Crystal; Space group; Case; experimental value; Method; Remark; Result
NiCu₂Zn intermetallic; P4/mmm, no. 123; ε_[110] = +1.6%, uniaxial; unstrained NiCu2Zn (P4/mmm): volume 12.01 Å³/atom (diffraction); LDA; -; average volume per atom 11.1 Å^3/atom
TiHfCN; P4/mmm, no. 123; +1% biaxial strain parallel to (001); -; PET-MAD-S 1.6 (machine-learned potential); -; "E_strained − E_unstrained 4.032 meV per atom; mean in-plane stress (negative in compression) 5.719 GPa"
Bi₃Sb₃Se₂STe₆; -; atomically thin sheet; -; PBE; doubtful; conduction band minimum below the vacuum level 4.90 eV
Y2CaS4; Fd-3m; -; -; PBEsol; doubtful; directionally averaged hole effective mass (harmonic mean) 0.838 m₀
manganotapiolite (MnTa₂O₆); -; cell parameters taken from MgTa₂O₆; -; PBE+U; -; maximum site-projected spin moment 4.460 μ_B
Fe2CoPd; Pmmm; -; -; MACE-MPA-0 (machine-learned potential); -; bulk elastic modulus 152 GPa
AlTi₂VO₈ (aluminum titanium vanadium oxide); I4̄, no. 82; -; -; PBE; -; average volume per atom 9.6 Å^3/atom
AlBN2; P-6m2; -; -; LDA; -; theoretical band gap E_g 1.73 eV
C15 ZrV2; Fd-3m; -3.6% biaxial strain in the (001) plane, other dimensions held; -; LDA+SOC; -; mean density of states in a window of roughly ±0.2 eV centred on E_F 1.674 states/eV per atom
SnGeBi2Te5; Cm; +3.6% uniaxial strain along [100], other dimensions held; -; PBEsol; -; "E_strained − E_unstrained 7.557 meV per atom; uniaxial stress σ (positive in tension) 2.001 GPa"
Pb₂ZrNbO₆ (lead zirconium niobium oxide); P4/mmm, no. 123; -; -; MACE-MPA-0 (machine-learned potential); -; enthalpy of formation -2.31 eV per atom
In₂Ga₄P₃As₃; P3m1, no. 156; -; -; PET-OMat-S (machine-learned potential); -; "elastic modulus C44 29.05 GPa; VRH Poisson's ratio 0.262; H_V (empirical estimate) 5.114 GPa; v_L (polycrystal) 4.714 km s⁻¹; transverse sound velocity v_t of the polycrystalline aggregate 2.676 km s⁻¹; θ_D from the mean sound velocity 306.3 K"
rock-salt YSe; Fm-3m; -; band gap 0 eV (a metal, no gap); TPSS; -; theoretical band gap E_g 0.00 eV
CoPbH₃ (cobalt lead hydride); Cmcm, no. 63; +1.2% biaxial strain parallel to (010); -; r2SCAN+rVV10; -; "mean density of states in a window of roughly ±0.2 eV centred on E_F 0.433 states/eV per atom; E_strained − E_unstrained 1.308 meV per atom; mean in-plane stress (negative in compression) 1.720 GPa"
zinc-blende CdTe; F4̄3m, no. 216; +1% (110) biaxial strain, out-of-plane dimension fixed; unstrained CdTe (zinc blende, F-43m): band gap 1.5 eV; TPSS; -; theoretical E_g^dir 0.729 eV
HfSn₃O₈ (hafnium tin oxide); Cmmm, no. 65; under 3 GPa pressure; -; HSE06@PBE; -; theoretical band gap E_g 2.57 eV